crystal	symmetry	system	observed	method	remark	result
rutile GeO2	P42/mnm	-2% uniaxial strain along [110]	unstrained GeO2 (P42/mnm): a = 4.396 Å (298 K, X-ray powder diffraction); unstrained GeO2 (tetragonal, P42/mnm): density 6.239 g/cm³ (298 K)	DFT-r2SCAN	-	lattice constant a 4.361 Å; lattice constant c 2.891 Å; density 6.320 g/cm³; mean distance to the nearest neighbour 1.874 Å; shortest distance from Ge to its first shell of neighbours 1.867 Å; longest distance from Ge to its first shell of neighbours 1.899 Å
Rh₃Pt	I4/mmm, no. 139	-	-	DFT-r2SCAN	-	formation energy -0.02 eV per atom
Y₃Au₂Zn	P4/mmm, no. 123	-	-	DFT-PBEsol	without LO-TO splitting	highest zone-center phonon frequency 166 cm⁻¹
ordered In₀.₅Ga₀.₅Bi	P4̄m2, no. 115	lattice parameters set to InGaSb₂ values	-	BLYP	-	density of states within about 0.2 eV of the Fermi level 0.126 states/eV per atom
AgAuZnCl₄	I4̄, no. 82	-	-	r²SCAN+D4	-	mean electron effective mass 0.36 electron masses
Cu₂TeI₆	R3̄, no. 148	-	-	r²SCAN+D3(BJ)	doubtful	mean electron effective mass 0.49 electron masses
BaIrCuZn	R3m, no. 160	-	-	DFT-r2SCAN	-	volume 22.8 Å³ per atom
Mg₃Y₆Al₂In	Immm, no. 71	-	-	PET-OMAD-S (machine-learned potential)	-	volume 24.7 Å³ per atom
Cd₃HgZn₂Te₃Se₃	Cm, no. 8	-	-	DFT-r2SCAN	-	formation energy -0.58 eV per atom
CsH2N	P1	-	CsH2N (P4/nmm): density 3.7 g/cm³	DFT-PBEsol	-	lattice constant a 4.165 Å; lattice constant b 4.468 Å; lattice constant c 4.499 Å; density 3.347 g/cm³; mean distance to the nearest neighbour 1.515 Å
Fe₂Ni₃Ag	P4/mmm, no. 123	-	-	DFT-PBEsol	-	density of states within about 0.2 eV of the Fermi level 0.781 states/eV per atom; spin polarisation near the Fermi level -53.93 %; largest spin moment on one atom 2.619 μB
Ba₅Sb₃P	Cmc2₁, no. 36	-	-	DFT-r2SCAN	doubtful	mean electronic relative permittivity 9.037; long-wavelength refractive index (mean over directions) 3.006
HfMoGa	I4mm, no. 107	-	-	DFT-PBEsol	-	density of states within about 0.2 eV of the Fermi level 0.975 states/eV per atom; mean Fermi velocity 2.444 10⁵ m/s; shear modulus (Hill average) 70.32 GPa; Young's modulus (Hill average) 184.8 GPa; elastic constant C11 246.3 GPa; elastic constant C12 141.1 GPa
Si₇C	Amm2, no. 38	[100]–[001] shear strain: +2.25%	-	DFT-PBEsol	-	lowest optical phonon at the zone centre (negative if imaginary) 82.95 cm⁻¹
ordered Mg₀.₅Zn₀.₅O	I4₁/amd, no. 141	at 5 GPa	-	PET-OMAD-S (machine-learned potential)	-	mean lattice thermal conductivity at 300 K 15.36 W/(m K); lattice thermal conductivity across the c axis at 300 K 15.15 W/(m K); lattice thermal conductivity along the c axis at 300 K 15.78 W/(m K); mean lattice thermal conductivity at 300 K with a single isotope of each element 15.60 W/(m K)
Cd3Al2GaSb3Te3	Cm	-	-	DFT (LDA)	doubtful: it includes the strain energy of another functional's geometry	formation energy -0.22 eV per atom